{"formula": "cubic CdO", "sg": "F-43m", "case": "(110)-plane biaxial strain: -1%", "xc": "DFT-PBE", "volume [Å³ per atom]": 17, "observed": "unstrained CdO (Fm-3m): volume 12.94 Å³/atom (diffraction)"}
{"formula": "monoclinic Ti2V2Si3Ge", "sg": "Pm", "xc": "DFT-r2SCAN", "volume [Å³ per atom]": 14}
{"formula": "rock-salt InN", "xc": "DFT-PBE", "volume [Å³ per atom]": 13, "observed": "InN (P63mc): volume 15.39 Å³/atom (diffraction)"}
{"formula": "tetragonal Ba2ZrPbO6", "sg": "P4/mmm", "xc": "DFT-PBE", "volume [Å³ per atom]": 16}
{"formula": "orthorhombic NbTiReWS8", "sg": "Pmm2", "xc": "GFN1-xTB (tight binding)", "remark": "doubtful: it relaxed to a cell whose proportions differ from the given one's by over 8%", "volume [Å³ per atom]": 17}
{"formula": "NaCl-type ScS", "xc": "WC", "volume [Å³ per atom]": 17, "observed": "volume 17.23 Å³/atom (diffraction)"}
{"formula": "AlB2-type NbB2", "sg": "P6/mmm", "xc": "PET-MAD-S 1.6 (machine-learned potential)", "volume [Å³ per atom]": 9}
{"formula": "tetragonal PbGeC2", "sg": "P-4m2", "xc": "PBE+D3", "volume [Å³ per atom]": 15}
{"formula": "rhombohedral Sb2Se2Te", "sg": "R3m", "case": "(0001)-plane biaxial strain: +1%", "xc": "PBE+D3", "volume [Å³ per atom]": 29, "observed": "unstrained Sb2Se2Te (R3m): volume 28.79 Å³/atom (diffraction)"}
{"formula": "trigonal InGa3As2Sb2", "sg": "P3m1", "xc": "PW91", "volume [Å³ per atom]": 28}
{"formula": "tetragonal Ca4Al2Mn2O11", "sg": "P4/mmm", "xc": "DFT-PBE", "remark": "not the ground state", "volume [Å³ per atom]": 11}
{"formula": "fluorite-type NiSi2", "case": "-4.5% [001] uniaxial strain", "xc": "DFT-PBE", "volume [Å³ per atom]": 13, "observed": "unstrained NiSi2 (Fm-3m): volume 13.17 Å³/atom (diffraction)"}
{"formula": "tetragonal Zr2PtZn", "sg": "P4mm", "xc": "revPBE", "volume [Å³ per atom]": 19}
{"formula": "rhombohedral PdAgAl4", "sg": "R-3m", "case": "at 7.5 gigapascals", "xc": "DFT-PBE", "volume [Å³ per atom]": 17}
{"formula": "ScInN2", "sg": "I41/amd", "xc": "MACE-MPA-0 (machine-learned potential)", "volume [Å³ per atom]": 12}
{"formula": "Zn2Ga3AlO8", "sg": "R-3m", "xc": "DFT-PBEsol", "volume [Å³ per atom]": 10}
{"formula": "Ga2SeS", "sg": "P-6m2", "case": "P-6m2 order with 33% unlike pairs", "xc": "PET-OMat-S+D3(BJ) (machine-learned potential)", "volume [Å³ per atom]": 23}
{"formula": "orthorhombic InCuO", "sg": "Pma2", "case": "at 6 gigapascals", "xc": "DFT-PBE", "volume [Å³ per atom]": 15}
{"formula": "monoclinic OsSbS", "sg": "P21/c", "case": "+4.5% [100] uniaxial strain", "xc": "DFT-PBEsol", "volume [Å³ per atom]": 19}
{"formula": "HfTaNb2Si4", "sg": "Pmmm", "case": "at 5 GPa", "xc": "DFT-PBE", "volume [Å³ per atom]": 16}
{"formula": "diamond cubic Si", "sg": "Fd-3m", "xc": "revPBE", "volume [Å³ per atom]": 21, "observed": "volume 20.02 Å³/atom (298 K, diffraction)"}
{"formula": "Fe2Co3Pt3", "sg": "P4mm", "xc": "DFT-PBEsol", "volume [Å³ per atom]": 13}
{"formula": "MnCoPd3Ni3", "sg": "P-4m2", "case": "-1% biaxial strain in the (001) plane", "xc": "CHGNet 0.3.0 (machine-learned potential)", "volume [Å³ per atom]": 13}
{"formula": "HfSiO4", "sg": "F-43m", "xc": "MACE-MPA-0 (machine-learned potential)", "volume [Å³ per atom]": 23, "observed": "HfSiO4 (I41/amd): volume 10.73 Å³/atom (diffraction)"}